{"formula": "carbon dioxide", "sg": "P43212", "xc": "DFT (r2SCAN)", "volume per atom [A^3/atom]": 7.5, "measured": "CO2 (Pa-3): volume 14.82 Å³/atom (150 K, diffraction)"}
{"formula": "ordered Mg0.5Zn0.5O", "sg": "C2/c", "xc": "DFT (PBE)", "volume per atom [A^3/atom]": 9.9}